Calculated properties

GGA-PBEsol run on MoSi₆W₂ (C222), (001) slab, 13.2 Å thick finished: average nearest-neighbor distance ⟨d_NN⟩ = 2.496 Å, vertical distance between the film's topmost and bottommost nuclei = 11.08 Å, minimum nearest-neighbour distance = 2.430 Å
GGA-PBEsol run on B1 CTa, neutral C monovacancy (V(C)), supercell size: 32 atoms finished: density of states within about 0.4 eV of the Fermi energy = 0.323 states/eV per atom
GGA-PBE run on Mo₂SSe₃ (P-3m1), Sn replacing Mo (Sn(Mo)) (next to 3 S and 3 Se), 1 out of 12 (remark: doubtful) finished: net magnetic moment of the simulation cell (spin only) = 0.169 μB, highest spin magnetic moment among all atomic sites = 0.065 μB
HSE06@PBE run on Sr3AlN3 (P63/m), (0001) surface, 13.3 Å film finished: calculated bandgap energy = 1.55 eV
r²SCAN run on PdPt₃Si₄Ti₄ (P-43m) finished: density ρ = 8.197 g/cm³, average nearest-neighbor distance ⟨d_NN⟩ = 2.532 Å, cell parameter a = 5.864 Å, average bond length from Si to its 4 closest atoms = 2.539 Å
GGA-PBE run on chalcopyrite AgInSe2 (I-42d), neutral In-on-Ag antisite, 32-atom cell, from the pure elements (remark: doubtful: it includes the strain energy of another functional's geometry) finished: E_f = 0.84 eV
GGA-PBEsol run on Cd₅S₃SeTe (R3m), (11-20) slab, 4.2 Å thick finished: conduction band minimum below the vacuum level = 3.74 eV
r2SCAN+D3(BJ) run on Ga₃InSe₂Te₂ (P3m1), neutral In-on-Ga antisite (In(Ga)) (next to 1 Ga and 3 Te), 32-atom host supercell, chemical potentials taken from the elemental phases finished: E_f = 0.23 eV
PET-MAD-S 1.6 (machine-learned potential) run on simple cubic Ge, neutral Ge vacancy (V(Ge)), 32-atom host supercell, chemical potentials taken from the elemental phases finished: E_f = 0.58 eV [measured: Ge (diamond cubic, Fd-3m): vacancy formation energy 2 eV (approximate, charged vacancies, quenching)]
HSE03 run on Be₃O₄Zn (Amm2) finished: calculated bandgap energy = 5.25 eV
revPBE+D3(BJ) run on NaLiH4N2 (Fdd2) finished: m_h* (harmonic average over directions) = 1.236 mₑ
SCAN run on Sc3InN4 (P21/m), (010) surface, 8.1 Å film finished: calculated lowest direct band-gap energy E_dir = 0.928 eV
HSE06 run on spinel Cr₂S₄Zn (Fd-3m) finished: magnetic moment per atom = 0.86 μ_B/atom [measured: saturation moment per atom 0.8571 μB (single crystal, in a saturating field, 1.5 K, pulsed-field magnetisation)]
rev-vdW-DF2 run on SiGe (R3m), neutral Ge-on-Si antisite (next to 1 Ge and 3 Si), under +0.5% of biaxial strain in the (0001) plane ({111} on the underlying cubic axes), 32-atom cell finished: calculated widest DOS gap near the Fermi level E_F = 0.368 eV, calculated highest occupied to lowest unoccupied eigenvalue gap = 0.368 eV [measured: Si0.5Ge0.5 (alloy, amorphous): optical gap 1.43 eV (film, hydrogenated a-Si,Ge:H, about 50 at.% Ge, magnetron sputtered, Tauc plot)]
r²SCAN run on As₂O₉Si₃ (P6₃/m), neutral As monovacancy (V(As)), supercell size: 28 atoms finished: net magnetic moment of the simulation cell (spin only) = 3 μB, highest spin magnetic moment among all atomic sites = 0.795 μB
r²SCAN run on epsilon-FeSi, neutral Si-on-Fe antisite (Si(Fe)), supercell size: 32 atoms (remark: doubtful: the moment doesn't fit the electron count, so bands are partly filled on this k-mesh) finished: calculated highest occupied to lowest unoccupied eigenvalue gap = 0.000 eV